Crystal & Space group & measured & Method & Result \\
\hline
WCrSe$_{4}$ & P$\bar{6}$m2 & - & rev-vdW-DF2 & electron effective mass 1.42 electron masses \\
Ba8Sb4OH2 & I4/mmm & a = 5.153, c = 37.917 Å (X-ray diffraction) & PBEsol & lattice constant a 5.175 Å; lattice constant c 37.49 Å; density 5.304 g/cm³; mean distance to the nearest neighbour 2.915 Å \\